First-principles data

We ran DFT-PBEsol on HgAl₂C₂ in P3̄m1 and found that its cell volume per atom is 13.0 Å³/atom.
When rock-salt MgS (+3% [110] uniaxial strain) is calculated with DFT-PBE, the cell volume per atom is 18.1 Å³/atom. Experiment gives unstrained MgS (Fm-3m) a volume of 17.61 Å³/atom (diffraction).
When bct Sn in I4/mmm is calculated with DFT-r2SCAN, the cell volume per atom is 27.2 Å³/atom. In the lab, Sn (I4/mmm) shows a volume of 29.51 Å³/atom (diffraction).
When rhombohedral GeTe ((0001) in-plane biaxial strain of -1%) is calculated with DFT-PBEsol, the cell volume per atom is 25.9 Å³/atom. As measured, unstrained GeTe (Fm-3m) has a volume of 26.81 Å³/atom (diffraction).